Computed values

r²SCAN gives aluminum on the zinc site in Cd2ZnS2Se (space group Cm) (1 in 5) a lattice constant a of 7.196 Å, a lattice constant b of 12.27 Å, a lattice constant c of 4.113 Å, a mean distance from the doped site to its 4 nearest neighbours of 2.348 Å and a change in volume per atom of 1.349 %.
r²SCAN predicts that Ti4NbGa3 (space group I4/mcm) has a lattice constant a of 10.20 Å, a lattice constant c of 5.043 Å, a density of 6.246 g/cm³, a mean distance to the nearest neighbour of 2.644 Å and a shortest distance between two atoms of 2.522 Å.
r²SCAN gives Ta3WC3 (space group R3m) a lattice constant a of 3.087 Å, a lattice constant c of 30.56 Å, a density of 15.07 g/cm³, a mean distance to the nearest neighbour of 2.183 Å and a shortest distance between two atoms of 2.168 Å.
HSE gives AuTlS2 (space group P4/mbm) a lattice constant a of 7.694 Å, a lattice constant c of 3.492 Å, a density of 7.478 g/cm³, a mean distance to the nearest neighbour of 2.622 Å and a shortest distance between two atoms of 2.354 Å.
r²SCAN gives Co substituting for Cu in LaCuZnGa2 (space group I-4m2) (1 in 5) a lattice constant a of 4.295 Å, a lattice constant c of 10.26 Å, a mean distance from the doped site to its 4 nearest neighbours of 2.487 Å and a change in volume per atom of -0.014 %.
r²SCAN gives Mg2ZrSnO6 (space group R3) a lattice constant a of 5.260 Å and a lattice constant c of 14.18 Å.
r²SCAN predicts that In substituting for Hf in RaSrHfSnO6 (space group F-43m) (1 in 4) has a lattice constant a of 8.308 Å, a mean distance from the doped site to its 6 nearest neighbours of 2.133 Å and a change in volume per atom of 0.939 %.
r²SCAN predicts that InGaAl3P5 (space group Cm) has a lattice constant a of 6.796 Å, a lattice constant b of 3.924 Å and a lattice constant c of 16.23 Å.
r²SCAN gives boron on the carbon site in HgFeC4N4S4 (space group I-4) (25% B) a lattice constant a of 11.08 Å, a lattice constant c of 4.734 Å, a mean distance from the doped site to its nearest neighbour of 1.287 Å and a change in volume per atom of 2.687 %.
r²SCAN predicts that tungsten on the zirconium site in ZrTiPd (space group P4/nmm) (1 in 8) has a lattice constant a of 3.080 Å, a lattice constant c of 11.18 Å, a mean distance from the doped site to its 13 nearest neighbours of 3.085 Å and a change in volume per atom of -1.855 %.
r²SCAN gives Hf substituting for Rh in CsCl-type RhIn (space group Pm-3m) (1 in 16) a lattice constant a of 3.227 Å, a mean distance from the doped site to its 8 nearest neighbours of 2.925 Å and a change in volume per atom of 2.149 %.
HSE gives SrSeO4 (strontium selenate) (space group Cmcm) a lattice constant a of 7.535 Å, a lattice constant b of 6.739 Å, a lattice constant c of 7.582 Å, a density of 3.978 g/cm³, a mean distance to the nearest neighbour of 1.783 Å and a shortest distance between two atoms of 1.636 Å. Measurements on SrSeO4 (monoclinic, P21/c) find a density of 4.23 g/cm³.
r²SCAN gives molybdenum on the indium site in chalcopyrite silver indium disulfide (space group I-42d) (1 in 8) a lattice constant a of 5.861 Å, a lattice constant c of 11.33 Å, a mean distance from the doped site to its 4 nearest neighbours of 2.317 Å and a change in volume per atom of -1.085 %.
GGA-PBEsol gives K2AuMnBr6 (space group P-1) a lattice constant a of 7.001 Å, a lattice constant b of 7.007 Å and a lattice constant c of 7.957 Å.
GGA-PBEsol gives bismuth on the samarium site in SmTlS2 (space group R-3m) (1 in 7) a lattice constant a of 4.088 Å, a lattice constant c of 21.55 Å, a mean distance from the doped site to its 6 nearest neighbours of 2.814 Å and a change in volume per atom of 0.170 %.
r²SCAN predicts that antimony on the silver site in Zr2AgSe4 (space group I4_1/amd) (1 in 4) has a lattice constant a of 7.997 Å, a lattice constant c of 11.25 Å, a mean distance from the doped site to its 4 nearest neighbours of 2.729 Å and a change in volume per atom of 1.999 %.
r²SCAN predicts that chlorine on the sulfur site (site 3 of 3) in AgHg2BS4 (space group Pmn2_1) (1 in 16) has a lattice constant a of 7.939 Å, a lattice constant b of 6.655 Å, a lattice constant c of 6.517 Å, a mean distance from the doped site to its nearest neighbour of 1.906 Å and a change in volume per atom of 3.344 %.
GGA-PBEsol predicts that lead on the silicon site in Fe5Si (space group P4/mmm) (1 in 4) has a lattice constant a of 2.859 Å, a lattice constant c of 8.244 Å, a mean distance from the doped site to its 8 nearest neighbours of 2.553 Å and a change in volume per atom of 5.150 %.
r²SCAN predicts that cobalt on the niobium site (4-fold site) in γ-Nb4N3 (25% Co) has a lattice constant a of 4.339 Å, a lattice constant c of 8.234 Å, a mean distance from the doped site to its 4 nearest neighbours of 2.060 Å and a change in volume per atom of -6.914 %.
r²SCAN predicts that germanium on the arsenic site in ordered InP0.75As0.25 (space group Pmm2) (1 in 4) has a lattice constant a of 4.207 Å, a lattice constant b of 8.429 Å, a lattice constant c of 5.964 Å, a mean distance from the doped site to its 4 nearest neighbours of 2.591 Å and a change in volume per atom of 0.082 %.
r²SCAN predicts that As substituting for N in Ti3ZnN (space group P63/mmc) (1 in 6) has a lattice constant a of 5.740 Å, a lattice constant c of 5.032 Å, a mean distance from the doped site to its 6 nearest neighbours of 2.371 Å and a change in volume per atom of 5.287 %.
r²SCAN gives Ag3BiSe4 (space group I-42m) a lattice constant a of 6.105 Å and a lattice constant c of 12.16 Å.
GGA-PBEsol predicts that U2Pt2In (space group P4/mbm) (remark: not the ground state) has a lattice constant a of 7.693 Å and a lattice constant c of 3.572 Å. In the lab, U2Pt2In (P4/mbm) shows a = 7.654, c = 3.725 Å (tetragonal U3Si2-type, ceramic, diffraction).
r²SCAN gives Ag8Al (space group I4/mmm) a lattice constant a of 8.637 Å, a lattice constant c of 4.105 Å, a density of 9.652 g/cm³, a mean distance to the nearest neighbour of 2.844 Å and a mean distance from Ag to its 12 nearest neighbours of 2.890 Å.